Calculations on In2Cd3SiO8 (Cm) with MACE-MPA-0 (machine-learned potential) yield a volume of 13.6 Å^3/atom.

Calculations on Cu5Co9 (P3m1) ((0001) in-plane biaxial strain of -2.4%) with DFT-PBEsol yield a volume of 10.4 Å^3/atom.

With SevenNet-0 (machine-learned potential), we obtain for CsSc3Au2Te6 (C2/m) (-0.75% uniaxial strain along [010]) a volume of 31.3 Å^3/atom.

Calculations on double perovskite TiCa2SiO6 with DFT-PBEsol yield a volume of 10.2 Å^3/atom. Experimentally, it has a volume of 10.17 Å³/atom (diffraction).

Calculations on Li2SbNbO6 (P4/m) with DFT-PBEsol yield a volume of 11.2 Å^3/atom.

With DFT-PBE, we obtain for TaTiSi2 (Pmm2) (P = 2.5 GPa) a volume of 15.1 Å^3/atom.

Calculations on Ni4Co2FeMn (C2/m) with PET-OMat-S (machine-learned potential) yield a volume of 11.1 Å^3/atom.

Calculations on L10 FeNi (P4/mmm) with DFT-PBEsol yield a volume of 10.7 Å^3/atom. When FeNi (P4/mmm) is measured, the volume is 11.49 Å³/atom (diffraction).

Calculations on hexagonal close-packed Lu with MACE-MPA-0 (machine-learned potential) yield a volume of 29.1 Å^3/atom. In the lab, Lu (P63/mmc) shows a volume of 29.50 Å³/atom (diffraction).

Calculations on ordered Ga0.75Al0.25N (Cm) with GFN1-xTB (tight binding) yield a volume of 12.8 Å^3/atom.

Calculations on HfTi3O8 (Cmmm) with DFT-PBE yield a volume of 11.2 Å^3/atom.

With r2SCAN+D3(BJ), we obtain for AlB5N6 (P-62m) (+1.5% [1-100] uniaxial strain) a volume of 9.6 Å^3/atom.

With DFT-PBEsol, we obtain for PbSiGe2 (P-4m2) a volume of 25.9 Å^3/atom.

Calculations on B2S2Te (I41md) (P = 1.5 GPa) with DFT-PBEsol yield a volume of 16.0 Å^3/atom.

Calculations on MnFe2Ni3 (C2/m) (-1% biaxial strain in the (100) plane) with MEAM (force field) yield a volume of 11.5 Å^3/atom.

With PET-OMAD-S (machine-learned potential), we obtain for NiPtSi (P63/mmc) a volume of 12.4 Å^3/atom.

With MACE-MPA-0 (machine-learned potential), we obtain for ordered PbSn2S1.5Se1.5 (P2/m) a volume of 27.3 Å^3/atom.

With MACE-MPA-0+D3(BJ) (machine-learned potential), we obtain for ordered Sn0.5Ge2Si0.5N4 (Pm) a volume of 12.8 Å^3/atom.

With PET-OMat-S (machine-learned potential), we obtain for Al2NiRu (P4/mmm) ((001) in-plane biaxial strain of +1.5%) a volume of 13.1 Å^3/atom.

Calculations on ordered In0.4Ga0.2Al0.4As (R3m) ((11-20) in-plane biaxial strain of -3%) with CHGNet 0.3.0 (machine-learned potential) yield a volume of 25.4 Å^3/atom.

Calculations on NbScBa2O6 (P4/mmm) with DFT-PBE yield a volume of 14.4 Å^3/atom.

Calculations on Y2Sc3N5 (I4/mmm) with DFT-PBEsol yield a volume of 12.5 Å^3/atom.

Calculations on ordered Mo0.5W0.5S2 (P-3m1) with PBE+D3(BJ) yield a volume of 17.3 Å^3/atom.

With DFT-PBE, we obtain for B2 AlNi a volume of 12.1 Å^3/atom. When AlNi (Pm-3m) is measured, the volume is 11.96 Å³/atom (diffraction).